DFT results

SrRaSTe (R3m, no. 160), cell parameters taken from BaSrSTe by DFT (PBEsol) => Debye temperature Θ_D from the average sound velocity 206.9 K
In5RuSc (P4/mmm, no. 123) by r2SCAN meta-GGA => stiffness matrix element C33 119.2 GPa, stiffness matrix element C44 42.10 GPa, Hill-averaged Poisson ratio 0.306, polycrystalline longitudinal sound velocity 4.122 km/s, transverse sound velocity v_t of the polycrystalline aggregate 2.180 km/s, Debye temperature Θ_D from the average sound velocity 259.5 K
Al5Cu2NiCoRu (Amm2, no. 38), uniaxial strain ε = -2.4% along [001] by r2SCAN meta-GGA => D(E) averaged from about 0.2 eV below to about 0.2 eV above E_F 0.243 states/eV per atom, spin polarization near the Fermi level 11.74 %, largest local magnetic moment (spin contribution) 0.707 μ_B
Al2Cu3Ti (P6_3/mmc, no. 194) by r2SCAN meta-GGA => a-axis length 4.103 Å, c-axis lattice parameter 11.10 Å, crystal density 6.002 g/cm^3, average nearest-neighbor distance ⟨d_NN⟩ 2.491 Å
RbBrCl2 (R-3m, no. 166) by evGW@r2SCAN => calculated E_gap 6.14 eV
Cs3SO4H (P-43m, no. 215) by DD-PBE0 => calculated lowest direct bandgap 5.835 eV
SnBa2Te3 (C2/c, no. 15), pressurized to 1.5 GPa by r2SCAN meta-GGA => average volume per atom 39.3 Å3/atom
Cu7W6 (R-3m, no. 166), uniaxial strain ε = +2% along [1-100] by DFT (PBEsol) => D(E) averaged from about 0.4 eV below to about 0.4 eV above E_F 0.707 states/eV per atom, strain energy per atom 2.903 meV atom⁻¹, uniaxial stress (+ tensile, − compressive) 3.977 GPa
LuNiZn4 (F-43m) by HISS => calculated E_gap 0.00 eV
Au2Mg2Ca3P4 (P-3m1, no. 164) by r2SCAN meta-GGA => E_form -1.07 eV/atom
Mn2PdFeN (P4/mmm, no. 123) by DFT (PBEsol) => a-axis length 3.859 Å, c-axis lattice parameter 3.755 Å, crystal density 8.498 g/cm^3, average nearest-neighbor distance ⟨d_NN⟩ 2.061 Å
Ga2In2B4AsP7 (P1, no. 1), P1 chemical order, 25% hetero-pairs by HSE06 hybrid DFT => average volume per atom 16.8 Å3/atom
ZnCdGeSe4 (I-4, no. 82), under biaxial strain of -4.5% in the (001) plane, other dimensions fixed by TASK => effective mass of electrons 0.25 m₀
TaFeGa5 (P4/mmm), -2.25% biaxial strain in the (001) plane, other dimensions held by DFT-LDA => calculated E_gap 0.00 eV
Co3FeTi4 (P4/mmm, no. 123) by EAM (force field) (remark: without LO-TO splitting) => highest phonon wavenumber at q = 0 (without LO–TO splitting) 271 1/cm
WAu3 (Pmmn), +1.5% uniaxial strain along [010] by HSE06 hybrid DFT => calculated E_gap 0.00 eV
Xe (Im-3m, no. 229), [001], [110] shear strain component = +2.4% by r2SCAN meta-GGA => calculated lowest direct bandgap 6.916 eV; vs measured: unstrained Xe (Fm-3m): band gap 9.28 eV (experimental value quoted from Haensel et al.)
HfPd5 (Cmmm, no. 65) by r2SCAN meta-GGA => E_form -0.66 eV/atom
C4H4N8O2 (P21/c), +1.2% uniaxial strain along [001] by HSE06+D3 => calculated lowest direct bandgap 3.612 eV, strain energy per atom -0.017 meV atom⁻¹, uniaxial stress (+ tensile, − compressive) 0.005 GPa
alpha-BeCl2 by rev-vdW-DF2 => average volume per atom 21.7 Å3/atom; vs measured: volume 22.58 Å³/atom (diffraction)
Co2Np (Fd-3m, no. 227), under biaxial strain of +2.25% in the (001) plane, other dimensions fixed by DFT (PBEsol) => average nearest-neighbor distance ⟨d_NN⟩ 2.559 Å, minimum first-shell distance around Np 2.825 Å, first-shell Np bond distance (max.) 2.982 Å
BiRhS (P2_13, no. 198), pressurized to 3 GPa by r2SCAN meta-GGA (remark: doubtful) => effective mass of electrons 0.47 m₀
AuAgLa4Ge4 (Cm, no. 8) by DFT (PBEsol) => mean first-shell distance at the Ge site 2.598 Å
FeMn3Sc2 (P6_3/mmc, no. 194) by DFT (PBEsol) => transverse sound velocity v_t of the polycrystalline aggregate 2.907 km/s, Debye temperature Θ_D from the average sound velocity 411.6 K